Computed values

Compound; Space group; Case; Theory; Remark; Result; measured
hafnium titanate (100); Pmn21; 7.8 Å thick film; PBE; -; electron affinity 3.45 eV; -
B2 cobalt aluminide (110); Pm-3m; 10.0 Å thick film; PBE; doubtful: it includes the strain energy of another functional's geometry; surface energy 2.13 J/m2; -
zircon-type lutetium orthovanadate (110); I41/amd; 10.0 Å thick film; HSE06; -; computed band gap 4.24 eV; bulk LuVO4 (I41/amd): band gap = 3.79 eV (normal-incidence reflectance maximum)
MnCo3 (110); P4/mmm; 5.9 Å thick film; MEAM (force field); -; surface energy 1.89 J/m2; -
Si5CGe4; R3m; Bi at the Si position (Bi_Si) (site 2 of 5), 1 out of 15; r2SCAN; doubtful: it includes the strain energy of another functional's geometry; substitution energy 1.66 eV; -
NaLiTaNbO6; R3; -; LDA; -; volume 10.9 Å³/atom; -
In2Al3P2As3; R3m; -; PBEsol; doubtful; mean electron mass 0.09 m_e; -
NaBiTe2; R3m; -; PBE0@PBE; -; computed smallest direct gap 2.193 eV; -
chalcopyrite AIS (110); -; 4.1 Å thick film; PET-OMAD-S (machine-learned potential); -; surface energy 0.34 J/m2; -
Pb4Hf2ZrNbO12; I4/mmm; -; PBE; -; energy of formation -2.39 eV/atom; -
Sn3Ge3N8; P-6; -; PBE; -; "lattice constant a 8.512 Å; lattice constant c 3.278 Å"; -
beta-Ge3N4; P63/m; In substituting for Ge, 1 in 12; PBEsol; doubtful: the moment doesn't fit the electron count, so bands are partly filled on this k-mesh; "net spin moment of the cell 0.852 μB; largest spin moment on one atom 0.084 μB"; -
Sn2CSi; P-4m2; Bi at the Sn position (Bi_Sn), 1 out of 16; LDA; -; substitution energy 1.28 eV; -
CSi7; P-4m2; neutral vacancy on the Si sublattice (V_Si) (site 2 of 4), in the carbon-rich limit, using a cell of 32 atoms; SCAN; doubtful: it includes the strain energy of another functional's geometry; defect formation energy 3.26 eV; -
TiZrNTe2; R3m; two-dimensional (2D) nanosheet, N = 2 layers; r2SCAN; doubtful; work function 4.47 eV; -
Cs2PbO3; Cmcm; neutral O vacancy (3-fold site), 36-atom cell; PBEsol; -; "mean outward shift of the defect site's first shell of neighbours -0.223 Å; largest shift of a host atom 0.447 Å"; -